compound; space group; system; theory; remark; result; experiment
Zr₄HfSe₇Te₃; #156; V_Se[0] (site 2 of 7), calculated in a cell of 45 atoms; r2SCAN+D3(BJ); -; mean density of states in a window of roughly ±0.4 eV centred on EF 0.314 states/eV per atom; -
Zr2TiMoC4; P-1; Si substituting for C (next to 2 Mo, 1 Ti and 3 Zr), 1 in 16; r2SCAN; -; mean density of states in a window of roughly ±0.4 eV centred on EF 0.299 states/eV per atom; -
Ba3Ir4Ge16; Fmmm; -; r2SCAN; -; mean density of states in a window of roughly ±0.4 eV centred on EF 0.424 states/eV per atom; -
Sn₃Cu₄AgNi₄; #8; -; PBEsol; -; mean density of states in a window of roughly ±0.4 eV centred on EF 0.497 states/eV per atom; -
Pd₄CaSr₂Sb₃; #115; -; optB88-vdW; -; mean density of states in a window of roughly ±0.4 eV centred on EF 0.463 states/eV per atom; -
Sr2Au3Zn4Sn; P-4m2; neutral Au vacancy (4-fold site), 30-atom cell; r2SCAN+D3(BJ)+SOC; -; mean density of states in a window of roughly ±0.4 eV centred on EF 0.409 states/eV per atom; -
CuY₃O; #63; V_Cu[0], calculated in a cell of 30 atoms; HSEsol; -; mean density of states in a window of roughly ±0.4 eV centred on EF 0.639 states/eV per atom; -
AlPd₆Mo; #123; -; HSE06; -; "mean density of states in a window of roughly ±0.4 eV centred on EF 0.306 states/eV per atom; spin polarization P close to the Fermi level 50.79 %; largest single-site spin moment (m_max) 1.331 μ_B"; -
Sc2RhPd; P4/mmm; -; LDA; -; mean density of states in a window of roughly ±0.4 eV centred on EF 0.632 states/eV per atom; -
ordered Zr₀.₅Ti₀.₅Se₂; #10; Rh_Ti, x_Rh = 25%; optB88-vdW; -; mean density of states in a window of roughly ±0.4 eV centred on EF 0.274 states/eV per atom; -
UPdIn; P-62m; -; optPBE-vdW; -; "mean density of states in a window of roughly ±0.4 eV centred on EF 1.998 states/eV per atom; spin polarization P close to the Fermi level 69.40 %; largest single-site spin moment (m_max) 2.211 μ_B"; ordered moment 1.5 μB (for U)
SnTiS₂Se₂; #8; As_S (site 3 of 3), substitution level 1/12; HSE06; -; mean density of states in a window of roughly ±0.4 eV centred on EF 0.207 states/eV per atom; -
PtIrMo₆; #200; Ir_Pt[0], calculated in a cell of 32 atoms; PBEsol; -; mean density of states in a window of roughly ±0.4 eV centred on EF 1.066 states/eV per atom; -
CoFeSi; #62; Ir_Co, x_Ir = 25%; HSE06; -; "mean density of states in a window of roughly ±0.4 eV centred on EF 0.243 states/eV per atom; spin polarization P close to the Fermi level -8.07 %; total spin magnetic moment of the cell 15.35 μ_B; largest single-site spin moment (m_max) 3.227 μ_B"; -
Ti3Pt4Si4; C2/m; Sn substituting for Si (next to 6 Pt and 3 Ti), 1 in 12; PBEsol; -; mean density of states in a window of roughly ±0.4 eV centred on EF 0.578 states/eV per atom; -
IrAgCu2Al4; P3m1; neutral Al-on-Ir antisite, 32-atom cell; r2SCAN+SOC; -; mean density of states in a window of roughly ±0.4 eV centred on EF 0.246 states/eV per atom; -
NbZrN₂; #186; Hᵢ[0], calculated in a cell of 32 atoms; WC; -; mean density of states in a window of roughly ±0.4 eV centred on EF 0.347 states/eV per atom; -
Ca2ScPt7P3; I-4m2; neutral Sc-on-Pt antisite (site 2 of 4), 26-atom cell; r2SCAN; -; mean density of states in a window of roughly ±0.4 eV centred on EF 0.328 states/eV per atom; -
Cu₂MgCa₂; #164; Nᵢ[0], calculated in a cell of 30 atoms; HSE06; -; mean density of states in a window of roughly ±0.4 eV centred on EF 0.468 states/eV per atom; -
ZnMn₄Ta; #216; -; SCAN+rVV10; -; "mean density of states in a window of roughly ±0.4 eV centred on EF 0.894 states/eV per atom; spin polarization P close to the Fermi level 41.78 %"; -
Mo₈W; #139; V_Mo[0] (next to 6 Mo and 2 W), calculated in a cell of 27 atoms; r2SCAN; doubtful; mean density of states in a window of roughly ±0.4 eV centred on EF 0.635 states/eV per atom; -
FeCo₂Si; #123; -; r2SCAN; -; "mean density of states in a window of roughly ±0.4 eV centred on EF 0.315 states/eV per atom; spin polarization P close to the Fermi level -2.37 %; largest single-site spin moment (m_max) 3.018 μ_B"; FeCo2Si (L2_1 full Heusler, Fm-3m): ordered moment 2.6 μB (for Fe, 300 K, XMCD at L2)
TaHf₂S₄Se₂; #156; Ta_Hf[0] (next to 6 S), calculated in a cell of 36 atoms; optB88-vdW; -; mean density of states in a window of roughly ±0.4 eV centred on EF 0.340 states/eV per atom; -
Sr3MgP; Pm-3m; Sb substituting for P, 1 in 8; r2SCAN; -; mean density of states in a window of roughly ±0.4 eV centred on EF 0.816 states/eV per atom; -